L10 AuAg (space group P4/mmm, No. 123), (100) biaxial strain, ε = -0.5% / EAM (force field) / cell volume per atom 16.7 Å3/atom
rhombohedral ordered Cd0.5Hg0.5S (space group R3m, No. 160), (0001) biaxial strain, ε = -1.2% / GGA-PBE / cell volume per atom 26.2 Å3/atom
NiCu (space group P4/nmm) / GGA-PBE / cell volume per atom 11.4 Å3/atom
Sc2InN3 (space group I4/mmm), +0.75% uniaxial strain along [110] / r²SCAN / cell volume per atom 11.9 Å3/atom
tetragonal MnAuAl4 (space group I422, No. 97) / GGA-PBE / cell volume per atom 16.4 Å3/atom
hexagonal ordered W0.5Mo0.5Te2 (space group P-6m2, No. 187), (0001) biaxial strain, ε = -1.5% / rev-vdW-DF2 / cell volume per atom 24.8 Å3/atom
monoclinic Ge7Si5 (space group Cm, No. 8) / r²SCAN / cell volume per atom 21.6 Å3/atom
KNaH4N2 (space group Pm), at 1.5 GPa / PET-OMat-S (machine-learned potential) / cell volume per atom 11.6 Å3/atom
Sn2Ge3Si3 (space group Cm), -0.8% uniaxial strain along [001] / MACE-MPA-0 (machine-learned potential) / cell volume per atom 24.7 Å3/atom
cubic Ba2ZrPbO6 (space group Fm-3m, No. 225), at p = 5 GPa / GGA-PBE / cell volume per atom 15.0 Å3/atom
orthorhombic Li7Sn2 (space group Cmmm, No. 65), +1.5% uniaxial strain parallel to [010] / r²SCAN+rVV10 / cell volume per atom 17.9 Å3/atom [observed: unstrained Li7Sn2 (Cmmm): volume = 17.84 Å³/atom (diffraction)]
cubic In4AsN3 (space group P-43m, No. 215), +1.5% uniaxial strain parallel to [001] / CHGNet 0.3.0 (machine-learned potential) / cell volume per atom 19.0 Å3/atom
monoclinic TaNbO5 (space group C2/m, No. 12), -3.6% uniaxial strain parallel to [010] / r²SCAN / cell volume per atom 13.5 Å3/atom
tetragonal Sr2HfSnO6 (space group P4/mmm, No. 123) / MACE-MPA-0 (machine-learned potential) / cell volume per atom 14.0 Å3/atom
CsCl-type TiCo / CHGNet 0.3.0 (machine-learned potential) / cell volume per atom 13.3 Å3/atom
cubic ZrCoP (space group F-43m, No. 216) / LDA / cell volume per atom 14.6 Å3/atom
tetragonal Cd6SnSe7 (space group I4/mmm, No. 139) / GGA-PBE / cell volume per atom 24.2 Å3/atom
InLiO (space group P4/mmm) / AM05 / cell volume per atom 13.4 Å3/atom
hexagonal SnO2 (space group P6222, No. 180), at p = 6 GPa / GGA-PBEsol / cell volume per atom 18.5 Å3/atom [observed: SnO2 (P42/mnm) at ambient pressure: volume = 11.97 Å³/atom (diffraction)]
monoclinic ordered Ga0.5Al0.5N (space group Cm, No. 8) / MACE-MPA-0+D3(BJ) (machine-learned potential) / cell volume per atom 10.9 Å3/atom
tetragonal SnGe2Se3 (space group I4/mmm, No. 139) / SevenNet-0 (machine-learned potential) / cell volume per atom 24.9 Å3/atom
orthorhombic PtNiGeSi (space group Pmn21, No. 31) / CHGNet 0.3.0 (machine-learned potential) / cell volume per atom 14.6 Å3/atom
CdHgSSe (space group R3m) / GGA-PBEsol / cell volume per atom 26.8 Å3/atom
Zr4Si5P3 (space group Pm) / PET-OMat-S (machine-learned potential) / cell volume per atom 17.0 Å3/atom